First-principles data

Pb₂CaTa₃O₉ (P4/mmm) by PBEsol => volume per atom 13 Å^3/atom
Pb₂SbNbO₆ (Amm2), under biaxial strain of -1.2% in the (001) plane by PBEsol => volume per atom 16 Å^3/atom
CaHfCd₆ (P4/mmm), uniaxial strain ε = -1.6% along [100] by PET-OMat-S (machine-learned potential) => volume per atom 23 Å^3/atom
W₂N (P4₂/mnm) by PBE => volume per atom 13 Å^3/atom
CdIn2S4 (Fd-3m) by PBEsol => volume per atom 23 Å^3/atom [experiment: volume = 22.48 Å³/atom (diffraction)]
naquite (FeSi), uniaxial strain ε = +0.8% along [001] by CHGNet 0.3.0 (machine-learned potential) => volume per atom 11 Å^3/atom
YScSi2O7 (C2), -1% biaxial strain in the (001) plane by PBE => volume per atom 12 Å^3/atom
In₂AlAs₂P (P3m1), under 3 GPa by MACE-MPA-0 (machine-learned potential) => volume per atom 25 Å^3/atom
Zr₃Ge₃N₈ (R3) by PET-OMat-S (machine-learned potential) => volume per atom 13 Å^3/atom
Lu3LaB (Pm-3m) by MACE-MPA-0 (machine-learned potential) => volume per atom 27 Å^3/atom
InGaAlSb₃ (P3m1) by PBEsol => volume per atom 31 Å^3/atom
Ba₂ZrTiO₆ (P4/mmm), uniaxial strain ε = +3% along [110] by rigid-ion Morse (force field) => volume per atom 14 Å^3/atom
alpha-PbF₂ (Pnma), under biaxial strain of -1% in the (010) plane by PBEsol => volume per atom 16 Å^3/atom [experiment: unstrained PbF2 (Pnma): volume = 16.01 Å³/atom (diffraction)]
WTa₃O₈ (Pmmm), uniaxial strain ε = +0.8% along [100] by PBE => volume per atom 12 Å^3/atom
ScGaAl₂N₄ (Pm) by PBEsol => volume per atom 12 Å^3/atom
Sc₃Ge₂Cl (P3̄m1) by AM05 => volume per atom 21 Å^3/atom
GaAl₂N₃ (Cm), under biaxial strain of -1% in the (001) plane by MACE-MPA-0 (machine-learned potential) => volume per atom 11 Å^3/atom
Cs₄Au₆S₅ (P31m), uniaxial strain ε = -0.5% along [112̄0] by PET-OMat-S+D3(BJ) (machine-learned potential) => volume per atom 32 Å^3/atom [experiment: unstrained Cs4Au6S5 (P31m): volume = 32.04 Å³/atom (diffraction)]
CoSbO₄ (I4̄m2), under biaxial strain of +0.8% in the (100) plane by PBEsol => volume per atom 12 Å^3/atom
wurtzite AlN, uniaxial strain ε = -1% along [112̄0] by PBE => volume per atom 11 Å^3/atom [experiment: unstrained AlN (P63mc): volume = 10.43 Å³/atom (diffraction)]
BiSbS₃ (R3m), uniaxial strain ε = -1.5% along [11̄00] by MACE-MPA-0+D3(BJ) (machine-learned potential) => volume per atom 25 Å^3/atom
FeCoSi4 (R-3m), -1.2% biaxial strain in the (0001) plane by PBEsol => volume per atom 13 Å^3/atom
SnGe₃Te₄ (Cm) by SCAN => volume per atom 28 Å^3/atom
FeCr2Se4 (C2/m), +3% biaxial strain in the (010) plane by MACE-MPA-0 (machine-learned potential) => volume per atom 20 Å^3/atom
GaAl5Sb3As3 (Pm), +1.5% uniaxial strain along [001] by PET-MAD-S 1.6+D3(BJ) (machine-learned potential) => volume per atom 26 Å^3/atom
Ba₃ZrTi₂O₉ (Amm2) by LDA+U (remark: doubtful) => volume per atom 13 Å^3/atom
TiPtSe₄ (P3̄m1) by GFN1-xTB (tight binding) (remark: doubtful: it relaxed to a cell whose proportions differ from the given one's by over 8%) => volume per atom 19 Å^3/atom
alpha-BeO, uniaxial strain ε = +1% along [112̄0] by PBE => volume per atom 7 Å^3/atom [experiment: unstrained BeO (P63mc): volume = 6.90 Å³/atom (diffraction)]
Cr₃Ni₉Ga₄ (Pm3̄m) by PBE => volume per atom 12 Å^3/atom
ScLuO₃ (P2₁/m) by PBEsol => volume per atom 12 Å^3/atom
Pt3CoGeSi3 (Pm), at 16 GPa by PW91 => volume per atom 14 Å^3/atom
FeCoB₂ (I4̄m2), uniaxial strain ε = +2% along [100] by PBEsol => volume per atom 8 Å^3/atom